Q: What does DFT-LDA give for V3Mo (Fm-3m) (remark: without LO-TO splitting)?
A: The maximum zone-center phonon frequency (no LO-TO splitting) is 293 cm^-1.

Q: What does PET-OMAD-S (machine-learned potential) give for Ti$_2$TaMo$_3$ (Cmmm) (remark: without LO-TO splitting)?
A: The maximum zone-center phonon frequency (no LO-TO splitting) is 270 cm^-1.

Q: What does DFT (PBEsol) give for BaCrNiAs$_2$ (I$\bar{4}$m2) (at p = 8 GPa) (remark: without LO-TO splitting)?
A: The maximum zone-center phonon frequency (no LO-TO splitting) is 337 cm^-1.

Q: What does PET-OMat-S (machine-learned potential) give for SnSi4Ge2C (Cm) (-4.5% biaxial strain in the (001) plane) (remark: without LO-TO splitting)?
A: The maximum zone-center phonon frequency (no LO-TO splitting) is 738 cm^-1.

Q: What does r2SCAN meta-GGA give for BaTa$_2$As$_2$O$_{11}$ (R$\bar{3}$m) (biaxial ε$_∥$ = +1.2%, (11$\bar{2}$0) plane) (remark: without LO-TO splitting)?
A: The maximum zone-center phonon frequency (no LO-TO splitting) is 1057 cm^-1.

Task: estimate the DFT (PBEsol) result for In$_3$Ga$_2$Al$_2$P$_7$ (I$\bar{4}$m2) (remark: without LO-TO splitting).
Answer: maximum zone-center phonon frequency (no LO-TO splitting) 441 cm^-1

Task: estimate the r2SCAN+D3(BJ) result for In$_3$GaTe$_2$Se$_2$ (R3m) (under +0.75% shear between [1$\bar{1}$00] and [11$\bar{2}$0]) (remark: without LO-TO splitting).
Answer: maximum zone-center phonon frequency (no LO-TO splitting) 244 cm^-1

Q: What does r2SCAN meta-GGA give for Ca$_3$NbN$_3$ (Cmcm) (remark: without LO-TO splitting)?
A: The maximum zone-center phonon frequency (no LO-TO splitting) is 772 cm^-1.

Q: What does PET-OMAD-S (machine-learned potential) give for AgCu2AsTe4 (I-42m) (+1.6% biaxial strain in the (001) plane, other dimensions held) (remark: without LO-TO splitting)?
A: The maximum zone-center phonon frequency (no LO-TO splitting) is 187 cm^-1.

Q: What does PET-MAD-S 1.6 (machine-learned potential) give for MgCdHg3S5 (R3m) (-1.5% biaxial strain in the (10-10) plane) (remark: without LO-TO splitting)?
A: The maximum zone-center phonon frequency (no LO-TO splitting) is 363 cm^-1.

Task: estimate the Stillinger-Weber (force field) result for HgZn$_3$Se$_2$Te$_2$ (R3m) (remark: without LO-TO splitting).
Answer: maximum zone-center phonon frequency (no LO-TO splitting) 311 cm^-1

Q: What does HSE06 hybrid DFT give for Ca8N2Sb2TeSe (Amm2) (remark: without LO-TO splitting)?
A: The maximum zone-center phonon frequency (no LO-TO splitting) is 470 cm^-1.

Task: estimate the HSE06 hybrid DFT result for carborundum (P3m1) (-3% strain applied along the [11$\bar{2}$0] axis) (remark: without LO-TO splitting).
Answer: maximum zone-center phonon frequency (no LO-TO splitting) 972 cm^-1
Experiment gives unstrained SiC (3-layer polytype, F-43m) a highest zone-centre phonon of 795 cm⁻¹ (Raman).

Task: estimate the PET-OMAD-S (machine-learned potential) result for V$_4$AlC$_2$P (P$\bar{6}$m2) (remark: without LO-TO splitting).
Answer: maximum zone-center phonon frequency (no LO-TO splitting) 694 cm^-1

Task: estimate the r2SCAN meta-GGA result for Ga$_5$Al$_3$Sb$_4$As$_4$ (Amm2) (-1.5% strain applied along the [100] axis) (remark: without LO-TO splitting).
Answer: maximum zone-center phonon frequency (no LO-TO splitting) 352 cm^-1

Task: estimate the MACE-MPA-0 (machine-learned potential) result for In4As2NP (Cm) (+3% uniaxial strain along [001]) (remark: without LO-TO splitting).
Answer: maximum zone-center phonon frequency (no LO-TO splitting) 425 cm^-1

Q: What does r2SCAN meta-GGA give for Co$_2$Sn$_3$Pb (Fmm2) (remark: without LO-TO splitting)?
A: The maximum zone-center phonon frequency (no LO-TO splitting) is 206 cm^-1.

Task: estimate the PBEsol+D3(BJ) result for tellurium(VI) oxide (R$\bar{3}$c) (remark: without LO-TO splitting).
Answer: maximum zone-center phonon frequency (no LO-TO splitting) 808 cm^-1

Q: What does MACE-MPA-0 (machine-learned potential) give for AlB$_3$N$_3$P (R3m) (remark: without LO-TO splitting)?
A: The maximum zone-center phonon frequency (no LO-TO splitting) is 1083 cm^-1.

Q: What does PET-OMAD-S (machine-learned potential) give for SnSi$_3$ (Cmcm) (remark: without LO-TO splitting)?
A: The maximum zone-center phonon frequency (no LO-TO splitting) is 461 cm^-1.

Q: What does EAM (force field) give for TiAg (Pmma) (remark: without LO-TO splitting)?
A: The maximum zone-center phonon frequency (no LO-TO splitting) is 244 cm^-1.

Task: estimate the SevenNet-l3i5 (machine-learned potential) result for CrRh (Pmma) (remark: without LO-TO splitting).
Answer: maximum zone-center phonon frequency (no LO-TO splitting) 269 cm^-1

Q: What does DFT (PBEsol) give for NaAgS (Cmme) (remark: without LO-TO splitting)?
A: The maximum zone-center phonon frequency (no LO-TO splitting) is 335 cm^-1.

Q: What does DFT (PBEsol) give for Ca$_3$Nb$_2$O$_8$ (C2/m) (remark: without LO-TO splitting)?
A: The maximum zone-center phonon frequency (no LO-TO splitting) is 875 cm^-1.

Q: What does HSE06 hybrid DFT give for LaLuZrGa$_2$ (I$\bar{4}$m2) (at p = 4 GPa) (remark: without LO-TO splitting)?
A: The maximum zone-center phonon frequency (no LO-TO splitting) is 230 cm^-1.

Q: What does HSE06 hybrid DFT give for Sr$_3$CaSe$_8$ (P2) (+2.4% strain applied along the [001] axis) (remark: without LO-TO splitting)?
A: The maximum zone-center phonon frequency (no LO-TO splitting) is 263 cm^-1.

Task: estimate the DFT-LDA result for CuSbS (Pmn21) (remark: without LO-TO splitting).
Answer: maximum zone-center phonon frequency (no LO-TO splitting) 319 cm^-1

Task: estimate the r2SCAN+D3(BJ)-ATM result for InGaO$_3$ (Pcca) (remark: without LO-TO splitting).
Answer: maximum zone-center phonon frequency (no LO-TO splitting) 829 cm^-1

Task: estimate the r2SCAN meta-GGA result for NaC$_2$O$_2$ (C2/m) (remark: without LO-TO splitting).
Answer: maximum zone-center phonon frequency (no LO-TO splitting) 1836 cm^-1

Q: What does PET-OMAD-S (machine-learned potential) give for TiSi$_5$C$_6$ (R3) (remark: without LO-TO splitting)?
A: The maximum zone-center phonon frequency (no LO-TO splitting) is 804 cm^-1.

Task: estimate the PET-OMAD-S (machine-learned potential) result for Hf$_3$Al$_2$B$_4$ (R32) (remark: without LO-TO splitting).
Answer: maximum zone-center phonon frequency (no LO-TO splitting) 741 cm^-1

Task: estimate the SevenNet-l3i5 (machine-learned potential) result for NbCoNiAl (F$\bar{4}$3m) (at p = 3 GPa) (remark: without LO-TO splitting).
Answer: maximum zone-center phonon frequency (no LO-TO splitting) 244 cm^-1